{"formula": "VIrGe", "sg": "Pnma", "xc": "r2SCAN meta-GGA", "maximum local magnetic moment [Bohr magnetons]": 1.92, "μ_0M_s [T]": 0.00, "abs(P(E_F)) [%]": 0.0, "min(E_non-FM) − E_FM [meV per magnetic atom]": -105}
{"formula": "orthorhombic Au2PdTi", "sg": "Pmmn", "xc": "r2SCAN meta-GGA", "remark": "the magnetic order is undecided", "maximum local magnetic moment [Bohr magnetons]": 0.37, "μ_0M_s [T]": 0.00, "abs(P(E_F)) [%]": 0.0, "min(E_non-FM) − E_FM [meV per magnetic atom]": -5}
{"formula": "B1 TiO", "xc": "r2SCAN meta-GGA", "maximum local magnetic moment [Bohr magnetons]": 0.83, "μ_0M_s [T]": 0.00, "abs(P(E_F)) [%]": 0.0, "min(E_non-FM) − E_FM [meV per magnetic atom]": -39}
{"formula": "tetragonal AlMn2H", "sg": "I-4m2", "xc": "r2SCAN meta-GGA", "maximum local magnetic moment [Bohr magnetons]": 2.68, "μ_0M_s [T]": 0.00, "abs(P(E_F)) [%]": 0.0, "min(E_non-FM) − E_FM [meV per magnetic atom]": -28}
{"formula": "trigonal CoFeRbH6", "sg": "P3m1", "xc": "r2SCAN meta-GGA", "remark": "the magnetic order is undecided", "maximum local magnetic moment [Bohr magnetons]": 2.93, "μ_0M_s [T]": 0.00, "min(E_non-FM) − E_FM [meV per magnetic atom]": -1}
{"formula": "ZrReH6", "sg": "R3m", "xc": "r2SCAN meta-GGA", "remark": "the magnetic order is undecided", "maximum local magnetic moment [Bohr magnetons]": 0.33, "μ_0M_s [T]": 0.16, "abs(P(E_F)) [%]": 100}
{"formula": "hexagonal Cu2La3Si4", "sg": "P-62m", "xc": "r2SCAN+rVV10", "maximum local magnetic moment [Bohr magnetons]": 0.09, "μ_0M_s [T]": 0.06, "abs(P(E_F)) [%]": 47, "min(E_non-FM) − E_FM [meV per magnetic atom]": 20}
{"formula": "hexagonal AgYbGe", "sg": "P-62m", "experimental value": "ordered moment 1.62 μB (for Yb, neutron diffraction)", "xc": "r2SCAN meta-GGA", "remark": "the magnetic order is undecided", "maximum local magnetic moment [Bohr magnetons]": 0.36, "μ_0M_s [T]": 0.08, "abs(P(E_F)) [%]": 71, "min(E_non-FM) − E_FM [meV per magnetic atom]": 1}
{"formula": "tetragonal NiNbKAs2", "sg": "I-4m2", "xc": "r2SCAN+rVV10", "remark": "the magnetic order is undecided", "maximum local magnetic moment [Bohr magnetons]": 0.20, "μ_0M_s [T]": 0.00, "min(E_non-FM) − E_FM [meV per magnetic atom]": -2}
{"formula": "Ba2FeNbO6", "sg": "P4/mmm", "xc": "r2SCAN meta-GGA", "maximum local magnetic moment [Bohr magnetons]": 3.88, "min(E_non-FM) − E_FM [meV per magnetic atom]": -137}
{"formula": "tetragonal CrLiSe2", "sg": "I41/amd", "xc": "r2SCAN meta-GGA", "maximum local magnetic moment [Bohr magnetons]": 2.95, "μ_0M_s [T]": 0.47, "abs(P(E_F)) [%]": 100, "min(E_non-FM) − E_FM [meV per magnetic atom]": 6}
{"formula": "orthorhombic Y3CSb", "sg": "Cmcm", "xc": "r2SCAN meta-GGA", "maximum local magnetic moment [Bohr magnetons]": 0.08, "μ_0M_s [T]": 0.07, "abs(P(E_F)) [%]": 34, "min(E_non-FM) − E_FM [meV per magnetic atom]": 63}